Calculated properties

| crystal | space group | system | theory | remark | result | experiment |
|---|---|---|---|---|---|---|
| MgYGaSnN4 | #6 | with the lattice vectors of MgInGaSnN4 | DFT-LDA | - | theoretical bandgap 1.23 eV | - |
| GaAlAs2 | P3m1 | - | GGA-PBEsol | - | conduction-band effective mass 0.13 m_0 | - |
| MnCoSe | #216 | - | GGA-PBEsol | - | ρ_calc 7.576 g/cc; mean nearest-neighbor separation 2.394 Å; unit cell dimension a 5.530 Å; average distance from the Se site to its 4 nearest neighbors 2.394 Å | - |
| Sn3TeSe5 | #156 | - | DFT-LDA | doubtful: it includes the strain energy of another functional's geometry | formation energy -0.28 eV atom⁻¹ | - |
| CdHfSi2O7 | C2 | - | GGA-PBEsol | - | formation energy -2.80 eV atom⁻¹ | - |
| SiO2 | P6222 | - | r2SCAN meta-GGA | doubtful: it includes the strain energy of another functional's geometry | formation energy -3.04 eV atom⁻¹ | SiO2 (α quartz, P3121): formation enthalpy = -911 kJ/mol (298.15 K) |
| ordered Ti0.5Zr0.5O2 | #115 | - | vdW-DF-cx | - | formation energy -3.41 eV atom⁻¹ | ZrTiO4 (orthorhombic alpha-PbO2 type, disordered, Pbcn): formation enthalpy = -2015 kJ/mol (powder, 298 K, oxide-melt solution calorimetry with tabulated oxide enthalpies) |
| ordered Cd0.5Zn0.5Se0.5S0.5 | #25 | -1% (001) biaxial strain | r2SCAN meta-GGA | - | energy relative to the unstrained structure 0.954 meV per atom; half-trace of the in-plane stress tensor (compression negative) -0.649 GPa | - |